Computed values

At the DFT (PBE) level, monoclinic PdCo₃Ge₂Si₂ [Pm] shows an average volume per atom of 13 Å3/atom.

According to PET-OMat-S (machine-learned potential), trigonal As₃Se₂S [P3̄m1] (pressure: 20 GPa) has an average volume per atom of 17 Å3/atom.

According to DFT (PBEsol), KBiZr2O6 [P4/mmm] has an average volume per atom of 14 Å3/atom.

At the PET-OMAD-S (machine-learned potential) level, tetragonal NbWAl₆ [P4/mmm] shows an average volume per atom of 15 Å3/atom.

At the r2SCAN meta-GGA level, GeSi7 [Amm2] shows an average volume per atom of 20 Å3/atom.

According to WC, tetragonal tungsten silicide [I4/mmm] has an average volume per atom of 13 Å3/atom. As measured, it has a volume of 13.48 Å³/atom (diffraction).

At the DFT (PBE) level, α-Fe2O3 [R-3c] (+1.5% biaxial strain in the (0001) plane) shows an average volume per atom of 10 Å3/atom. In the lab, unstrained Fe2O3 (R-3c) shows a volume of 10.06 Å³/atom (diffraction).

At the r2SCAN+rVV10 level, Ca2BiTaO6 [Pmm2] shows an average volume per atom of 16 Å3/atom.